DFT results

- SnKAs (P6₃mc, No. 186), biaxial ε∥ = +2%, (10-10) plane: SCAN calculated band gap 0.52 eV [measured: unstrained SnKAs (P63mc): optical gap = 0.65 eV (from a Tauc plot for an indirect gap, at an unstated temperature, by diffuse reflectance)]
- Zr₃Al₄C₆ (R-3m, No. 166): r²SCAN E_f -0.65 eV atom⁻¹